Simulation summary

We ran DFT (r2SCAN) on CsRbOsO<sub>2</sub>F<sub>4</sub> (Cm, No. 8) (-3% biaxial strain in the (001) plane) and found that its min. optical phonon freq. at Γ (imag. as negative) is 56.72 cm-1, its orientationally averaged electronic relative permittivity ε<sub>r</sub>,∞ is 2.617 and its directionally averaged long-wavelength refractive index is 1.618.

We ran MS2 on TiRhAl2 (P4/mmm) and found that its electronic density of states near the Fermi level (within about 0.2 eV) is 0.633 states/eV per atom and its mean carrier speed at the Fermi energy is 3.572 10⁵ m/s.

When LuSbO<sub>4</sub> (Cmmm, No. 65) is calculated with vdW-DF-cx, the conduction-band effective mass is 0.25 m₀.

We ran rev-vdW-DF2 on MgAl2Te4 (R-3m) and found that its volume per atom is 31.2 Å^3/atom.

We ran DFT (r2SCAN) on Cs<sub>4</sub>Cu<sub>4</sub>Te<sub>3</sub>Se (Cm, No. 8) and found that its theoretical minimum direct band gap is 1.785 eV.

When LuZrN2 (R-3m) is calculated with DFT (PBEsol), the ρ × λ (directional average) is 10.95 10⁻¹⁶ Ω m², the in-plane ρλ product is 11.09 10⁻¹⁶ Ω m², the out-of-plane (c-axis) ρλ product is 10.69 10⁻¹⁶ Ω m², the Poisson's ratio (Voigt–Reuss–Hill average) is 0.202, the longitudinal wave velocity of the polycrystalline aggregate is 6.774 km s⁻¹ and the polycrystalline transverse sound velocity is 4.138 km s⁻¹.

When SrPb<sub>5</sub>Te<sub>6</sub> (C2/m, No. 12) is calculated with DFT-LDA (remark: doubtful: it includes the strain energy of another functional's geometry), the enthalpy of formation is -0.56 eV/atom.

When RhCu<sub>2</sub> (P-62m, No. 189) is calculated with r2SCAN+rVV10, the electronic density of states near the Fermi level (within about 0.2 eV) is 0.738 states/eV per atom, the degree of spin polarisation around E<sub>F</sub> is -23.67 % and the maximum spin magnetic moment on a single atom is 0.514 μ_B.

When Cs2PbCl2At2 (I4/mmm) (-1% uniaxial strain along [110]) is calculated with DFT (r2SCAN), the a is 5.717 Å, the c is 19.49 Å, the ρ is 5.025 g/cm³, the avg. NN distance r<sub>NN</sub> is 3.244 Å, the minimum distance from At to its nearest neighbors is 3.293 Å and the maximum first-shell At–neighbour separation r<sub>max</sub> is 3.293 Å.

We ran PET-OMAD-S (machine-learned potential) on WMoSi<sub>2</sub> (P-6m2, No. 187) and found that its elastic constant C<sub>44</sub> is 176.9 GPa, its Poisson's ratio (Voigt–Reuss–Hill average) is 0.350, its longitudinal wave velocity of the polycrystalline aggregate is 5.596 km s⁻¹, its polycrystalline transverse sound velocity is 2.690 km s⁻¹ and its Debye temperature Θ<sub>D</sub> from the average sound velocity is 369.1 K.

We ran DFT (PBEsol) on VS (Pnma) (+1% biaxial strain in the (001) plane, other dimensions held) and found that its electronic density of states near the Fermi level (within about 0.2 eV) is 0.921 states/eV per atom, its E<sub>strained</sub> − E<sub>unstrained</sub> is 3.136 meV atom⁻¹ and its mean biaxial stress (tension positive) is 3.727 GPa.

We ran hybrid DFT (HSE06) on Mg<sub>2</sub>AgInSe<sub>4</sub> (Cm, No. 8) and found that its theoretical band gap is 1.14 eV.

We ran DFT (PBEsol) on TlPbTeI (R3m, No. 160) and found that its volume per atom is 37.0 Å^3/atom.

We ran PET-MAD-S 1.6 (machine-learned potential) on In<sub>5</sub>P<sub>4</sub>Sb (Imm2, No. 44) and found that its bulk modulus B is 59 GPa.

When PbSi<sub>7</sub>C<sub>8</sub> (P-4m2, No. 115) is calculated with DFT (PBEsol), the min. optical phonon freq. at Γ (imag. as negative) is 81.35 cm-1.

When WZrTa<sub>2</sub>Ge<sub>2</sub> (I4mm, No. 107) (on the lattice of HfZrTa2Ge2) is calculated with PET-MAD-S 1.6 (machine-learned potential), the min. optical phonon freq. at Γ (imag. as negative) is 52.94 cm-1.

When Si<sub>2</sub>CN<sub>4</sub> (Aea2, No. 41) (+1% biaxial strain in the (001) plane) is calculated with DFT (PBEsol), the static dielectric constant ε<sub>0</sub> is 6.7.

When LuIn<sub>2</sub>GaO<sub>6</sub> (P-6m2, No. 187) is calculated with DFT (r2SCAN), the ρ is 7.414 g/cm³, the avg. NN distance r<sub>NN</sub> is 2.065 Å, the a is 3.469 Å, the c is 12.26 Å and the average distance from the Lu site to its 5 nearest neighbors is 2.095 Å.

When Mg2YSi2 (P4/mmm) (+0.8% biaxial strain in the (001) plane) is calculated with HSEsol (remark: without LO-TO splitting), the maximum zone-center phonon frequency (no LO-TO splitting) is 493 cm-1.

When Fe<sub>3</sub>Cu<sub>3</sub>Sb<sub>2</sub>As (P-6, No. 174) is calculated with DFT (r2SCAN) (remark: not the ground state), the ρ is 7.658 g/cm³, the avg. NN distance r<sub>NN</sub> is 2.482 Å, the a is 6.381 Å, the c is 4.161 Å and the average distance from the Cu site to its 10 nearest neighbors is 2.729 Å.

When PdAl<sub>2</sub>F<sub>6</sub> (Fm-3m, No. 225) is calculated with DFT-LDA, the volume per atom is 12.7 Å^3/atom.

When Nb<sub>3</sub>W<sub>2</sub>Mo<sub>2</sub> (R-3m, No. 166) is calculated with DFT (r2SCAN), the electron-phonon resistivity at 300 K is 5.7 μΩ-cm.

We ran DFT (PBEsol) on Pd2AlSn3 (Pn-3m) and found that its enthalpy of formation is -0.45 eV/atom.

We ran DFT (r2SCAN) on Rb2HfCl2I4 (C2/m) (remark: doubtful) and found that its conduction-band effective mass is 1.50 m₀.

When copper aluminum selenide (R3m, No. 160) is calculated with r2SCAN+D3(BJ)-ATM, the volume per atom is 21.5 Å^3/atom. In experiments on CuAlSe2 (I-42d), the volume is 21.54 Å³/atom (diffraction).

When BiRhCl6 (C2) is calculated with PET-MAD-S 1.6+D3(BJ) (machine-learned potential) (remark: without LO-TO splitting), the maximum zone-center phonon frequency (no LO-TO splitting) is 317 cm-1.

We ran WC on RbLi₂YCl₆ (R-3) (+3.6% shear strain between [0001] and [1-100]) and found that its theoretical band gap is 5.19 eV.

We ran r2SCAN+D3(BJ) on Te<sub>3</sub>Se<sub>5</sub>O<sub>18</sub> (R3, No. 146) and found that its ω<sub>max</sub>(Γ) of the simulation cell is 794.1 cm-1 and its mixing energy relative to Te<sub>4</sub>O<sub>9</sub> and Se<sub>4</sub>O<sub>9</sub> in the R-3 structure is 49.80 meV atom⁻¹.

We ran hybrid DFT (HSE06) on Cd<sub>2</sub>GeSiAs<sub>4</sub> (I-42m, No. 121) and found that its enthalpy of formation is -0.10 eV/atom.

We ran rVV10 on nickel monotelluride (R-3m, No. 166) (-2% uniaxial strain along [1-100]) (remark: without LO-TO splitting) and found that its maximum zone-center phonon frequency (no LO-TO splitting) is 228 cm-1.

We ran hybrid DFT (HSE06) on V<sub>6</sub>PtMg (Pm-3, No. 200) and found that its theoretical band gap is 0.00 eV.

When Sc<sub>2</sub>InS (R-3m, No. 166) is calculated with DFT (PBEsol), the electron-phonon resistivity at 300 K is 23.9 μΩ-cm.